Simulation summary

monoclinic PbSn2O3(010) slab (P21/m, monoclinic), film thickness 3.9 Å | PBEsol | electron affinity 3.39 eV
rhombohedral graphite (C), nanosheet, layer count 2 | PBEsol | work function 4.37 eV [experiment: C (P63/mmc): work function = 4.8 eV (film, 7 layers, Kelvin probe force microscopy in ultra-high vacuum)]
PtS (P42/mmc) | WC | calculated widest gap near the Fermi level 0.213 eV | calculated gap between filled and empty levels 0.213 eV [experiment: optical gap = 0.8 eV (300 K, direct)]
TiBi2AlO6 (R-3), (11-20) surface, 5.5 Å film | r²SCAN (remark: doubtful: the gap is so narrow that the bands may be crossed or inverted) | calculated smallest direct gap 0.389 eV
TaMo (Cmmm) | PBEsol | lattice constant a 3.197 Å | lattice constant b 4.615 Å | lattice constant c 4.436 Å | density 14.05 g/cm³ | mean distance to the nearest neighbour 2.734 Å | shortest distance between two atoms 2.734 Å
rhombohedral ordered Sc0.6In0.4N (R-3m, rhombohedral) | PBEsol | formation energy -1.19 eV/atom
fcc Pt | rev-vdW-DF2 | bulk modulus 271 GPa [experiment: bulk modulus = 275.3 GPa]
monoclinic ordered Sb2Se0.5S2.5 (Cm, monoclinic), nanosheet, 1 monolayer | PBE+D3(BJ) (remark: doubtful) | electron affinity 4.86 eV
monoclinic ordered Sn0.1Si0.4Ge0.5 (Cm, monoclinic), neutral Ge-site vacancy (V_Ge) (site 2 of 5), 30-atom host supercell, chemical potentials taken from the elemental phases | PBEsol | formation energy 2.44 eV
trigonal Ti3CN2(10-10) slab (P-3m1, trigonal), film thickness 5.2 Å | optB88-vdW (remark: doubtful: it includes the strain energy of another functional's geometry) | surface energy 3.31 J/m2
rhombohedral HfZrCN (R3m, rhombohedral), neutral N antisite on the C site (N_C), 28-atom host supercell, chemical potentials taken from the elemental phases | PBEsol | formation energy -2.00 eV
trigonal In6P3SbAs2 (P31m, trigonal) | PET-OMAD-S+D3(BJ) (machine-learned potential) | formation energy -0.09 eV/atom
rhombohedral ordered Cd0.6Zn0.4S0.6Se0.4 (R3m, rhombohedral) | PBEsol | formation energy -0.65 eV/atom
cubic CdO(110) slab (Fm-3m, cubic), film thickness 10.0 Å | WC | surface energy 1.33 J/m2 [experiment: CdO (Fm-3m): mean surface energy = 0.5 J/m² (rough surface enthalpy from heat of dissolution of powder, heat of solution calorimetry)]
Sb2SSeTe (P21/m), (010) surface, 4.1 Å film | rVV10 | calculated smallest direct gap 1.698 eV
A15 Mo3Ge | AM05 | density of states within about 0.4 eV of the Fermi level 0.495 states/eV per atom